Computed values

According to PET-MAD-S 1.6 (machine-learned potential), Si4GeC3 (P-43m, No. 215) (-1.6% isotropic strain within the (001) plane) has a mean atomic volume of 12.3 Å3/atom.
At the HSE06 level, HgPbF6 (mercury lead fluoride) (R-3, No. 148) shows a mean atomic volume of 18.3 Å3/atom.
At the HSE06 level, the Ti-Pt compound TiPt4 (I4/m, No. 87) shows a mean atomic volume of 15.1 Å3/atom.
At the WC level, Au2O3 (gold oxide) (Fdd2, No. 43) shows a mean atomic volume of 13.0 Å3/atom. Measurements on Au2O3 (Fdd2) find a volume of 12.95 Å³/atom (diffraction).
According to r²SCAN, PtS (P42/mmc) has a mean atomic volume of 18.7 Å3/atom. Experimentally, PtS (P42/mmc) has a volume of 18.36 Å³/atom (diffraction).
At the LDA level, Cu2MnSiSe4 (I-42m, No. 121) shows a mean atomic volume of 20.6 Å3/atom.
At the GGA-PBEsol level, ScAl2GaN4 (scandium aluminum gallium nitride) (Pmm2, No. 25) shows a mean atomic volume of 11.6 Å3/atom.
According to GGA-PBEsol, Ti2W3 (R-3m) (+2% biaxial strain in the (0001) plane) has a mean atomic volume of 15.9 Å3/atom.